DFT results

When La6Ni4RuAl3Sn in P-6m2, No. 187 is calculated with r2SCAN, the volume is 23 Å³ per atom.

We ran HSE06 on zinc nitride fluoride in Pna2_1, No. 33 and found that its computed least direct gap is 2.54 eV.

We ran PBEsol on Si: silicon with 1 As and 1 B added, and 1 Si removed, in charge state −1, structure 78688b and found that its energy from the start is -0.60 eV.

We ran r2SCAN on CsIn(SeO3)2 in R-3m and found that its density is 4.56 g/cm³ and its cohesive energy is 3.90 eV/atom.

We ran r²SCAN+rVV10 on the (010) surface plane of CsSiN2H in Pca2_1, No. 29 and found that its surface energy is 0.1 J/m².

When Ac4Rh3P in Pm-3m, No. 221 is calculated with r²SCAN+rVV10, the net magnetic moment is 0.0 μB per atom.

When Sc4O4SeS in Pmmn is calculated with HSE06, the computed band gap is 2.6 eV.

We ran PBE on SrLaGa in Cmcm and found that its density is 4.45 g/cm³, its cohesive energy is 3.18 eV/atom and its states at Fermi level is 1.41 per eV per atom.

We ran PBEsol on SiO2: α-quartz with 1 B added, and 1 O and 1 Si removed, in charge state −1, structure 17e48a and found that its energy from the start is -4.06 eV.

We ran HSE06+D3 on calcium tellurite in R-3, No. 148 and found that its volume is 16 Å³ per atom. As measured, CaTeO3 (P-1) has a volume of 16.45 Å³/atom (275 K, diffraction).

When dolomite-type BaSn(BO3)2 is calculated with HSE06, the computed least direct gap is 6.00 eV.

We ran r2SCAN on Na2TiTeO6 in R3 and found that its volume is 12 Å³ per atom.

We ran PBEsol on LiHf2Os3Si3 in Amm2, No. 38 and found that its formation energy is -0.6 eV per atom.

When Li2CaO2 in P-3m1, No. 164 is calculated with r2SCAN, the hole self-trapping energy is 0.40 eV and the depth of the self-trapped hole's level is 1.37 eV.

When LiPaO3 in Immm, No. 71 is calculated with r²SCAN+rVV10, the formation energy is -3.4 eV per atom.

When GdNi5 in P6/mmm, No. 191 is calculated with r2SCAN, the largest atomic moment is 7.09 μB, the magnetisation is 0.76 T, the size of the spin polarisation at Fermi level is 56 % and the lead of parallel spins over the best other order is -18 meV per magnetic atom. As measured, it has a saturation moment per atom of 1.033 μB.